Simulation summary

Task: estimate the PBEsol result for spinel Yb₂CdS₄ (remark: in its own antiferromagnetic order).
Answer: net magnetic moment μ 0.00 μB/atom

Task: estimate the revTPSS result for CaCu5-type LaNi₅.
Answer: spin moment of nickel 0.39 μB

Q: What does PBEsol give for Er-211 (BaEr₂CuO₅) (remark: of the electrons alone, at long wavelengths)?
A: The real part of the refractive index is 2.66 and the refractive index anisotropy (Δn) is 0.658.

Task: estimate the r²SCAN+D4 result for IrAs₃ [Im3̄].
Answer: theoretical lowest direct bandgap 0.44 eV

As measured, Na3Sb (P63/mmc) has a formation enthalpy of -219.5 kJ/mol (298 K).
Task: estimate the PBE result for Na3As-type Na₃Sb.
Answer: E_form -0.44 eV atom⁻¹

Experimentally, InAs (F-43m) has a highest zone-centre phonon of 217 cm⁻¹ (at room temperature, by Raman scattering).
Task: estimate the BLYP result for zinc-blende InAs [F4̄3m] (remark: without LO-TO splitting).
Answer: ω_max(Γ) 186 cm-1

In experiments on YCu2 (Imma), the volume is 18.07 Å³/atom (diffraction).
Q: What does r²SCANh give for YCu₂ [Imma]?
A: The V/N is 17.8 Å³/atom.

Task: estimate the rVV10 result for B1 GdAs.
Answer: net magnetic moment μ 3.50 μB/atom

Q: What does LDA give for CsTmZnTe₃ [Cmcm]?
A: The E_form is -1.08 eV atom⁻¹.

In experiments on NaBrO3 (P213), the bulk modulus is 29.71 GPa (cubic, single crystal, 300 K, Hill average of single-crystal constants, adiabatic, ultrasonic pulse).
Q: What does PBE0 give for NaBrO₃ [P2₁3]?
A: The bulk modulus K is 27 GPa.

Experiment gives ZrCl2 (phase not stated) a formation enthalpy of -120 kcal/mol (single crystal, 298.15 K).
Q: What does RPBE give for 3R-ZrCl2 [R3m] (remark: it relaxed far from the starting structure)?
A: The E_form is -1.59 eV atom⁻¹.

As measured, AlN (F-43m) has a smallest direct gap of 5.93 eV (film, spectroscopic ellipsometry).
Task: estimate the BEEF-vdW result for 3C-AlN.
Answer: theoretical lowest direct bandgap 4.15 eV

Q: What does revPBE give for erbium aluminum garnet (Er₃Al₅O₁₂)?
A: The E_form is -3.10 eV atom⁻¹.

In the lab, NaSb (P21/c) shows a volume of 29.80 Å³/atom (diffraction).
Q: What does r²SCAN give for NaSb [P2₁/c]?
A: The V/N is 29.8 Å³/atom.

Measurements on SbSeI (Pnma) find a volume of 31.15 Å³/atom (diffraction).
Task: estimate the vdW-DF2 result for SbSeI [Pnma].
Answer: V/N 37.5 Å³/atom

In experiments on Zn3As2 (P42/nmc), the volume is 20.33 Å³/atom (diffraction).
Task: estimate the vdW-DF-cx result for Zn₃As₂ [P4₂/nmc].
Answer: V/N 20.1 Å³/atom